{"compound": "Ca3Al8MoO16", "space_group": "P1", "method": "HSE06 hybrid DFT", "theoretical bandgap energy [eV]": 3.42}
{"compound": "TbCo2Ni3", "space_group": "Cmmm", "method": "r2SCAN meta-GGA", "remark": "4f moments left out", "maximum magnetic moment on an individual atom [μB]": 1.89, "volume magnetization μ0M [T]": 0.65, "magnitude of the spin polarization at the Fermi level [%]": 48, "energy by which FM order is favored over the best competing order [meV per magnetic atom]": 21}
{"compound": "CrSi23O48", "space_group": "P1", "system": "pH: 7", "method": "a Pourbaix diagram (r²SCAN, with tabulated energies of ions and oxides)", "aqueous decomposition free energy ΔG_pbx at 1.23 V and pH 7 [eV per atom]": 0.09, "atomic fraction lost to dissolution or gas evolution at pH 7 and 1.23 V (excluding O and H) [%]": 100, "Pilling–Bedworth ratio for the O-containing solids formed at pH 7 and 1.23 V": 0.0}
{"compound": "TiV", "space_group": "P21/m", "method": "r²SCAN+rVV10", "formation enthalpy [eV per atom]": 0.04}